First-principles data

- ordered Hf₀.₂₅Ti₀.₇₅ (No. 221): PBEsol bulk elastic modulus 112 GPa
- Hf₂VCN₂ (No. 156): PET-MAD-S 1.6 (machine-learned potential) bulk elastic modulus 228 GPa
- sulvanite Cu₃NbTe₄: PBEsol bulk elastic modulus 37 GPa
- Ta₂NbCN₂ (No. 38): PET-OMat-S (machine-learned potential) bulk elastic modulus 292 GPa
- C15 Au₂Bi: PET-OMAD-S (machine-learned potential) bulk elastic modulus 120 GPa
- TaNb2CN2 (P-6m2): PBEsol bulk elastic modulus 326 GPa
- LuScInN₃ (No. 107): PET-MAD-S 1.6 (machine-learned potential) bulk elastic modulus 179 GPa
- Hf₂CN (No. 123): PBEsol bulk elastic modulus 274 GPa
- TiTaCN (No. 123): LDA bulk elastic modulus 338 GPa
- lutetium nickel borocarbide (No. 139): PET-OMAD-S (machine-learned potential) bulk elastic modulus 192 GPa
- Li2CN2 (I4/mmm), +1.5% biaxial strain in the (001) plane: PBEsol bulk elastic modulus 48 GPa
- face-centered cubic elemental lithium: PBE bulk elastic modulus 14 GPa; vs lab value: Li (Im-3m): bulk modulus = 11.6 GPa (300 K)
- Li₂PdGa (No. 216): PBEsol bulk elastic modulus 77 GPa
- wurtzite magnesium telluride: LDA bulk elastic modulus 39 GPa
- griceite (lithium fluoride): PBE bulk elastic modulus 67 GPa; vs lab value: bulk modulus = 67.1 GPa
- potassium fluoride (No. 225), at 15 GPa: PBEsol bulk elastic modulus 100 GPa; vs lab value: KF (Fm-3m) at ambient pressure: bulk modulus = 31.8 GPa
- ordered RuGe₀.₅Si₀.₅ (No. 225): PBEsol bulk elastic modulus 259 GPa
- LiTlGe (No. 216): PBEsol bulk elastic modulus 41 GPa
- Sc4SbP3 (Pm-3m): PET-OMAD-S (machine-learned potential) bulk elastic modulus 94 GPa
- Ge₂Si (No. 141): PET-OMAD-S (machine-learned potential) bulk elastic modulus 72 GPa
- lithium zirconium nitride (No. 164): PBEsol bulk elastic modulus 140 GPa
- Li₃Ga₂ (No. 166): PET-OMAD-S (machine-learned potential) bulk elastic modulus 39 GPa
- B1 cadmium monoxide: LDA bulk elastic modulus 163 GPa; vs lab value: bulk modulus = 150 GPa (powder, high-pressure X-ray diffraction)
- TlYS₂ (No. 166): PBEsol bulk elastic modulus 52 GPa